Simulation summary

* Si2CGe in Cm, (010) surface, 8.5 Å film: RPBE (remark: doubtful: the gap is so narrow that the bands may be crossed or inverted) calculated band gap 0.1 eV
* rhombohedral AlH3(11-20) surface in No. 167, 4.4 Å thick film: HSE06 ionization energy 7.1 eV
* Ba2SrCl6 in P-62m: LDA (remark: doubtful: it includes the strain energy of another functional's geometry) energy of formation -2.8 eV/atom
* rhombohedral Hf8C5 in No. 166, oxygen at the carbon position (site 3 of 3), substituted fraction x = 1/10: PBEsol lattice constant a 6.501 Å, lattice constant c 15.76 Å, mean distance from the doped site to its 6 nearest neighbours 2.310 Å, change in volume per atom -0.856 %
* trigonal MoSiC2 in No. 156, nitrogen at the carbon position (site 4 of 6), substituted fraction x = 1/24: PET-MAD-S 1.6 (machine-learned potential) substitution energy -1.6 eV
* NaSnP in P63mc, neutral Sn-on-Na antisite, 24-atom cell: LAK calculated widest gap near the Fermi level 0.784 eV, calculated gap between filled and empty levels 0.000 eV; vs lab value: undoped NaSnP (P63mc): band gap 0.95 eV (powder, diffuse reflectance)
* rhombohedral K4PtNi(11-20) surface in No. 166, 5.3 Å thick film: PBEsol surface energy 0.2 J/m2
* TaNiAl2 in I-4m2: PBE density of states within about 0.2 eV of the Fermi level 0.781 states/eV per atom, mean Fermi velocity 3.239 10⁵ m/s
* monoclinic InGaPAs(010) surface in No. 8, 8.2 Å thick film: HSE06@PBE ionization energy 5.6 eV
* zinc-blende SiGe(110) surface in No. 216, H-capped slab of thickness 7.9 Å: HSE06@PBE calculated band gap 1.8 eV; vs lab value: Si0.5Ge0.5 (alloy, amorphous): optical gap 1.45 eV (film, hydrogenated a-Si,Ge:H, about 50 at.% Ge, glow discharge, Tauc plot)
* monoclinic Au2Cu5(100) surface in No. 12, 8.7 Å thick film: PBE work function 4.7 eV
* AlInN2 in P4/mmm: PBE (remark: doubtful: it includes the strain energy of another functional's geometry) energy of mixing from AlN and InN in the Fm-3m structure 298.2 meV/atom
* tetragonal LaNiBP(100) surface in No. 129, 8.1 Å thick film: PBE density of states within about 0.2 eV of the Fermi level 0.421 states/eV per atom
* tetragonal YScN2(110) surface in No. 123, 4.7 Å thick film: LDA (remark: doubtful: it includes the strain energy of another functional's geometry) surface energy 1.2 J/m2
* tetragonal CsRb3Cl2Br2 in No. 139: PBE density 3.046 g/cm³, mean distance to the nearest neighbour 3.447 Å, lattice constant a 6.952 Å, lattice constant c 13.98 Å, mean distance from Cs to its 6 nearest neighbours 3.515 Å, mean distance from Rb to its 6 nearest neighbours 3.473 Å
* cubic CaTaFe4 in No. 216, hafnium at the tantalum position, substituted fraction x = 1/4: rSCAN (remark: doubtful: it includes the strain energy of another functional's geometry) substitution energy -0.6 eV
* Mg5ZnO6 in P31m: PBE volume 12 Å³/atom
* monoclinic InGa5Se6 in No. 8: PET-OMat-S+D3(BJ) (machine-learned potential) energy of formation -0.5 eV/atom
* rhombohedral NaLiTaNbO6 in No. 146, neutral lithium interstitial, supercell of 40 atoms: PBE calculated widest gap near the Fermi level 2.838 eV, calculated gap between filled and empty levels 0.000 eV
* rhombohedral ZnFe2HfO6 in No. 146, nitrogen at the oxygen position (site 2 of 2), substituted fraction x = 1/24: RPBE net spin moment of the cell 1 μB, largest spin moment on one atom 3.866 μB
* orthorhombic PtSi(100) surface in No. 62, 11.2 Å thick film: LDA work function 5.2 eV; vs lab value: PtSi (Pnma): work function 4.97 eV
* trigonal Zr2S3Se in No. 156, neutral selenium antisite on the sulfur site (site 2 of 3), supercell of 24 atoms: GFN1-xTB (tight binding) (remark: doubtful: it relaxed to a cell whose proportions differ from the given one's by over 8%) density of states within about 0.4 eV of the Fermi level 0.589 states/eV per atom
* hexagonal TiCu(11-20) surface in No. 187, 6.8 Å thick film: PBE mean distance to the nearest neighbour 2.601 Å, distance between the film's outermost nuclei 5.396 Å, shortest distance between two atoms 2.560 Å
* cementite-type Pd3P(010) surface, 11.1 Å thick film: PW91 density of states within about 0.2 eV of the Fermi level 0.339 states/eV per atom
* triclinic Ba2SeS3 in No. 1: PBE mean distance from Se to its nearest neighbour 2.295 Å
* fcc Al(001) surface, 6.0 Å thick film: r2SCAN+D3(BJ) surface energy 1.3 J/m2; vs lab value: Al (fcc, Fm-3m): mean surface energy 1.14 J/m²
* tetragonal BaAl4 in No. 139, potassium at the barium position, substituted fraction x = 1/5: PBEsol lattice constant a 4.489 Å, lattice constant c 11.37 Å, mean distance from the doped site to its 16 nearest neighbours 3.529 Å, change in volume per atom -0.542 %
* Ga3Al2AsSb4 in Imm2, Se substituting for Sb (site 2 of 4), 25% Se: PBEsol+D3 calculated gap between filled and empty levels 0.000 eV
* triclinic Pb2SeTe(001) surface in No. 2, 21.8 Å thick film: PET-OMat-S (machine-learned potential) surface energy 0.3 J/m2
* monoclinic GeSi5 in No. 10, nitrogen at the germanium position, substituted fraction x = 1/4: PBE0 (remark: doubtful: the moment doesn't fit the electron count, so bands are partly filled on this k-mesh) calculated gap between filled and empty levels 0.000 eV, net spin moment of the cell 0.500 μB, largest spin moment on one atom 0.159 μB
* TiO2 (anatase): r2SCAN elastic constant C44 50.34 GPa, Poisson's ratio (Hill average) 0.359, longitudinal speed of sound in a polycrystal 8.527 km/s, transverse speed of sound in a polycrystal 3.997 km/s, elastic Debye temperature 595.2 K; vs lab value: TiO2 (phase not stated): Poisson's ratio 0.28 (polycrystal, 298 K), Debye temperature 760 K (calorimetric, low-temperature limit); TiO2 (rutile, P42/mnm): longitudinal speed of sound 9.21 km/s, transverse speed of sound 5.14 km/s (polycrystal)
* trigonal ZnSiN2(11-20) surface in No. 156, 7.6 Å thick film: PBEsol electron affinity 4.2 eV